Computed values

According to GFN1-xTB (tight binding), As2AlB3N6 (P3m1) (6 GPa) has a volume of 10 Å³ per atom.

According to PBE+D3, indium monotelluride-II (4.5 GPa) has a volume of 28 Å³ per atom. In the lab, InTe (Fm-3m) at ambient pressure shows a volume of 29.22 Å³/atom (diffraction).

According to PBE, LiGe2C4 (Amm2) has a volume of 13 Å³ per atom.

At the PBE level, Cs2S3 (Cmc21) shows a volume of 35 Å³ per atom. As measured, it has a volume of 34.21 Å³/atom (diffraction).

According to PET-MAD-S 1.6 (machine-learned potential), titanium dioxide-II (Pbcn) has a volume of 10 Å³ per atom. When TiO2 (P42/mnm) is measured, the volume is 10.40 Å³/atom (diffraction).

At the SevenNet-l3i5 (machine-learned potential) level, Sr2TiSnO6 (Fm-3m) (+1% biaxial strain in the (001) plane) shows a volume of 13 Å³ per atom.

According to PBEsol, Nb6As5P (C2) ((001) in-plane biaxial strain of +2%) has a volume of 17 Å³ per atom.

At the LDA level, gallium arsenide shows a volume of 22 Å³ per atom. Measurements on it find a volume of 22.59 Å³/atom (diffraction).

According to PBE, nickel monosilicide (Pmmn) (ε_[010] = +1.2%, uniaxial) has a volume of 12 Å³ per atom. In experiments on unstrained NiSi (Pnma), the volume is 12.09 Å³/atom (diffraction).

According to PBEsol, MnAgBr2 (R3m) has a volume of 24 Å³ per atom.

At the PBEsol level, tetragonal silicon disulfide (ε_[100] = -1.5%, uniaxial) shows a volume of 21 Å³ per atom. Measurements on unstrained SiS2 (I-42d) find a volume of 21.34 Å³/atom (diffraction).

According to MACE-MPA-0 (machine-learned potential), Mg4PbSiO8 (F-43m) has a volume of 11 Å³ per atom.

According to PET-MAD-S 1.6+D3(BJ) (machine-learned potential), SnMgGe2N4 (Cm) ((001) in-plane biaxial strain of +2.4%) has a volume of 14 Å³ per atom.

At the PBE level, scandia (R3m) shows a volume of 12 Å³ per atom. In experiments on Sc2O3 (Ia-3), the volume is 11.92 Å³/atom (diffraction).

According to EAM (force field), CoAg (R-3m) has a volume of 14 Å³ per atom.

According to BLYP, ordered Sn0.25Si0.75O2 (Immm) has a volume of 9 Å³ per atom.

At the SevenNet-0 (machine-learned potential) level, ordered RbI0.5Br0.5 (P4/mmm) shows a volume of 41 Å³ per atom.

At the r2SCAN level, Sn3N4 (P31c) shows a volume of 17 Å³ per atom.

According to PET-OMat-S (machine-learned potential), Mo2IrCo (P3m1) (-0.5% biaxial strain in the (0001) plane) has a volume of 14 Å³ per atom.

According to RPBE, BaAl4 (I4/mmm) has a volume of 24 Å³ per atom.

According to PET-MAD-S 1.6 (machine-learned potential), NbTiSiGe (Pmmm) (2.5 GPa) has a volume of 16 Å³ per atom.

At the PBE level, tetragonal BaFe2As2 (I4/mmm) (-0.75% biaxial strain in the (110) plane) (remark: doubtful) shows a volume of 20 Å³ per atom. As measured, unstrained BaFe2As2 (I4/mmm) has a volume of 20.43 Å³/atom (293 K, diffraction).

At the PBE level, LiAlHf2O6 (P4/mmm) shows a volume of 13 Å³ per atom.

At the PBE+D3(BJ) level, ordered NbS1.5Se0.5 (P3m1) shows a volume of 19 Å³ per atom.

At the PBEsol level, InNbO2 (R-3m) shows a volume of 14 Å³ per atom.

At the SevenNet-0 (machine-learned potential) level, ThRu2Ge2 (I4/mmm) shows a volume of 19 Å³ per atom.

At the PBE level, VW4Si10 (I4/mmm) (at 8 GPa) shows a volume of 13 Å³ per atom.

At the PBE+D3(BJ) level, PbSnO2 (P4/nmm) (-0.8% biaxial strain in the (001) plane) shows a volume of 19 Å³ per atom.

At the r2SCAN+rVV10 level, TeCrO6 (Pm) shows a volume of 14 Å³ per atom.

At the SevenNet-l3i5 (machine-learned potential) level, TaTiNb2Cu4 (P4mm) (4 GPa) shows a volume of 15 Å³ per atom.

According to MACE-MPA-0+D3(BJ) (machine-learned potential), ScAlO3 (R32) has a volume of 10 Å³ per atom. When ScAlO3 (Pnma) is measured, the volume is 9.30 Å³/atom (283 K, diffraction).

At the SevenNet-l3i5 (machine-learned potential) level, InAlBi2 (P3m1) shows a volume of 37 Å³ per atom.